Calculations on TaWAl10 [P312] (+2.4% [11-20] uniaxial strain) with r²SCAN yield an average volume per atom of 16 A^3/atom.
With r2SCAN+SOC, we obtain for LaIrSi3 [I4mm] an average volume per atom of 18 A^3/atom. As measured, it has a volume of 17.99 Å³/atom (diffraction).
Calculations on Au4Ag [C2/m] (+0.5% [010] uniaxial strain) with PBEsol yield an average volume per atom of 17 A^3/atom.
With r2SCAN+rVV10, we obtain for monoclinic InSe [C2/m] (at 1 GPa) an average volume per atom of 26 A^3/atom.
Calculations on Hg2SSe [P3m1] with PET-OMat-S (machine-learned potential) yield an average volume per atom of 29 A^3/atom.
Calculations on ScZn3Ag4 [Im-3m] with PBE yield an average volume per atom of 17 A^3/atom.
With GFN1-xTB (tight binding), we obtain for Sn3Ge8Si3 [Cm] (+0.75% [001] uniaxial strain) an average volume per atom of 25 A^3/atom.
With SevenNet-0 (machine-learned potential), we obtain for FeCoPdAu [Pmmm] an average volume per atom of 14 A^3/atom.
With GFN1-xTB (tight binding), we obtain for Si5C3 [Pm] an average volume per atom of 14 A^3/atom.
Calculations on TaVMoSi6 [P2] (at a pressure of 1.5 GPa) with CHGNet 0.3.0 (machine-learned potential) yield an average volume per atom of 14 A^3/atom.
Calculations on HfSn3S7Se [P3m1] (at a pressure of 3 GPa) with SevenNet-0+D3(BJ) (machine-learned potential) yield an average volume per atom of 21 A^3/atom.
Calculations on YErCoGe2 [C2/m] with PBE yield an average volume per atom of 20 A^3/atom.